Compound & Symmetry & Case & Theory & Remark & Result & observed \\
\hline
LiScGe & P-62m & - & r2SCAN meta-GGA & - & theoretical bandgap 0.00 eV & - \\
LuY(BO3)2 & P-1 & - & r²SCAN0 & - & theoretical direct band gap 7.99 eV; density 5.45 g/cm^3; E_compound − E_competing phases 33 meV atom⁻¹ & - \\
Sc3InO2 & Pmmn & (1 0 1) face & r2SCAN meta-GGA & - & surface energy σ 0.98 J m-2 & - \\
MgBeSi2N4 & Pmn21 & - & r2SCAN meta-GGA & - & atomic volume 9.4 Å³/atom & - \\
Ag3PTe4 & Pmn21 & - & r²SCAN+rVV10 & - & density 6.05 g/cm^3; E_compound − E_competing phases 83 meV atom⁻¹; atomization energy per atom 2.85 eV atom⁻¹ & - \\
Pd3TeSe3 & R3m & - & rev-vdW-DF2 & - & density 7.92 g/cm^3; E_compound − E_competing phases 49 meV atom⁻¹; Fermi-level density of states 0.40 per eV per atom & - \\
SrLaTiMoO6 & Pc & - & r²SCAN+U & - & theoretical Kane energy parameter of the lowest vertical band-to-band transition 0.00 eV; theoretical energy of the absorption threshold above the fundamental gap 0.50 eV; optical anisotropy Δn (589 nm) 0.016; 589 nm refractive index 2.76 & - \\
SrLa2Nb2WO12 & C2/c & temperature: 1500, phases: crystal & r2SCAN meta-GGA & - & mean atomic volume of the crystalline phase from first-principles MD at 1500 K 14.98 Å³/atom & - \\
Ta2MoO6 & P42/mnm & - & r2SCAN meta-GGA & - & wavenumber of the softest optical phonon -63 cm⁻¹ & - \\
Mg3BeS4 & P-43m & - & r2SCAN meta-GGA & - & density 2.14 g/cm^3; E_compound − E_competing phases 78 meV atom⁻¹; atomization energy per atom 4.08 eV atom⁻¹ & - \\
LiBaMgGaGeN4 & P2/m & - & r2SCAN meta-GGA & - & shear modulus 70 GPa; Young's modulus of elasticity 173 GPa & - \\
Sc3ZrON3 & Pm-3m & spin-orbit: if heavy & anisotropic Eliashberg theory in r²SCAN & - & anisotropic Eliashberg Tc with the r2SCAN functional (incl. SOC correction, if any) 0.6 K & - \\
ZrSi2 & P42/nmc & (2 0 1) face & r2SCAN meta-GGA & - & WF 4.45 eV & ZrSi2 (Cmcm): work function 3.95 eV \\
IrSn & P-62m & - & r2SCAN meta-GGA & - & bulk modulus B 173 GPa & - \\
stannite Cu2ZnSiTe4 & I-42m & - & r²SCAN+rVV10 & - & lowest phonon frequency ω_min across Γ (acoustic modes excluded) and the cell-doubling q-points in vdW-inclusive r2SCAN 39 cm⁻¹ & - \\
GeTe2S8O18F6 & P-1 & - & G₀W₀@r²SCAN, before the exciton & - & theoretical QP gap Eg (G₀W₀, no e–h interaction) 3.86 eV & - \\
ordered Zn2Ge0.5Si0.5S2 & R3m & - & TASK & - & theoretical min. direct gap minus Eg (TASK mGGA) 0.22 eV & - \\
K8BaMg16Ga6F48 & Fm-3m & - & r2SCAN meta-GGA & - & atomic volume 12.8 Å³/atom & - \\
BeP2 & C2/c & carriers: electrons & PBEsol, with HSE06's band energies & - & mobility of electrons along the most favourable axis, calculated with full matrix elements 560 cm²/(V s); n-type weighted mobility μn(md*/m0)^(3/2) 710 cm²/(V s); electron transport relaxation time τe 120 fs; n-type Seebeck coefficient magnitude predicted by that model for 10¹⁸ carriers/cm³ 460 uV/K; share of electron resistivity from LA and TA phonon scattering (nearest 5%) 20 %; m*_DOS (electrons, HSE06 bands) 1.33 m_0 & - \\
ZnSi2Se & R3m & - & r2SCAN meta-GGA & - & shear modulus 48 GPa; Young's modulus of elasticity 118 GPa & - \\
Zr6S & F222 & (1 1 3) face & r2SCAN meta-GGA & - & surface energy σ 1.57 J m-2 & - \\
chalcopyrite ZnSnP2 & I-42d & bands: hse06, direction: fastest, kelvin: 600, field: 100, length: 50 & ensemble Monte Carlo (on r²SCAN's valleys corrected by HSE06) & - & μe along the field (Monte Carlo, 600 K) 970 cm²/(V s) & - \\
Th2ZrS6 & P-62m & - & r²SCAN+rVV10 & - & E_form -2.10 eV atom⁻¹ & - \\
Zn2SnSeSCl4 & Pcca & - & r²SCAN+rVV10 with independent particles and HSE06's gap & - & spread of the absorption onset energy E_onset between polarisations 1.25 eV; electronic contribution to the relative permittivity at the independent-particle level 4.17; photovoltaic efficiency limit for an absorber thickness of 500 nm 8.3 %; α(589 nm) 0.00 per μm & - \\
GeSi2S6 & Fdd2 & - & r²SCAN+rVV10 & - & magnetization M 0.00 μ_B/atom & - \\
ScNb2N2H & P-3m1 & - & r2SCAN meta-GGA & - & shear modulus 136 GPa; Young's modulus of elasticity 346 GPa & - \\
SrNi12B6 & R-3m & - & r²SCAN, for the best-conducting or the mean polarisation & above a zero of ε1 at 3.72 eV that is too damped to count & Epl of the lowest plasmon mode (best-conducting or average polarization) 16.87 eV & - \\
Cu6Cr3RhMo4O24 & R-3 & - & HSE06 hybrid DFT & - & theoretical direct band gap 1.93 eV & - \\
IrZn2 & I4/mmm & - & r²SCAN+rVV10 & - & E_form -0.22 eV atom⁻¹ & - \\
WMo2O6 & P-31m & - & r²SCANh & - & theoretical bandgap 1.11 eV & - \\
Pt5Al2O4 & R-3m & - & r2SCAN meta-GGA & - & atomic volume 11.9 Å³/atom & - \\
Li3P & Pm-3n & - & r²SCAN+rVV10, at 300 K with vibrations & - & phonon-corrected volume V at 300 K from the r2SCAN meta-GGA 13.82 Å³/atom & Li3P (P63/mmc): volume 14.63 Å³/atom (167 K, diffraction) \\